PET-OMat-S (machine-learned potential) predicts that trigonal Al3NPAs (space group P3m1) has a formation enthalpy of -0.51 eV atom⁻¹.
PET-MAD-S 1.6 (machine-learned potential) predicts that tetragonal ZrNi intermetallic (space group P4/nmm) (under 7.5 GPa) has an average volume per atom of 15.7 Å3/atom. As measured, ZrNi (Cmcm) at ambient pressure has a volume of 16.65 Å³/atom (diffraction).
DFT-PBE gives monoclinic hafnium oxide (HfO2) (space group C2/m) a formation enthalpy of -3.53 eV atom⁻¹. Measurements on HfO2 (phase not stated) find a formation enthalpy of -271.1 kcal/mol, or -3.919 eV/atom (298 K).
DFT-PBE predicts that cubic AuPdZn2 intermetallic (space group Fm-3m) has an average DOS within approximately ±0.2 eV of the Fermi level of 0.319 states/eV per atom and a Fermi velocity averaged over the Fermi surface of 11.25 10⁵ m/s.
rigid-ion Morse (force field) gives rhombohedral Mg2TiGeO6 (space group R3) (+1% (0001) biaxial strain) an average volume per atom of 10.4 Å3/atom.
DFT (LDA) gives a two-dimensional structure of GeBiSbTe4 a calculated E_gap of 0.40 eV.
SCAN gives rhombohedral Hf2Zr2CN3 (space group R-3m) an average DOS within approximately ±0.2 eV of the Fermi level of 0.284 states/eV per atom.
DFT-PBE gives monoclinic In2GeHfO7 (space group Cm) (+1.5% (001) biaxial strain) a strain energy of 3.688 meV per atom and an average in-plane stress (tensile positive) of 2.635 GPa.
GLLB-SC gives trigonal Se (space group P3221) (+1.6% uniaxial strain along [11-20], other dimensions held) a calculated minimum direct band gap of 1.008 eV. In the lab, unstrained Se (P3221) shows a smallest direct gap of 1.95 eV (at an unstated temperature).
DFT-PBE gives trigonal PbGeNAs (space group P3m1) a mass density of 7.729 g/cc, a mean NN distance of 2.283 angstrom, a lattice parameter along the a axis of 3.185 angstrom, a lattice parameter c of 9.020 angstrom and an average Ge-site bond length (3 nearest neighbors) of 1.982 angstrom.
HSEsol gives TiSiC2 (space group R3m) (+2% biaxial strain in the (0001) plane, other dimensions held) a calculated minimum direct band gap of 2.233 eV.
rSCAN predicts that a two-dimensional structure of AsP (both in-plane lattice constants changed by -1.5%) has a calculated E_gap of 0.47 eV.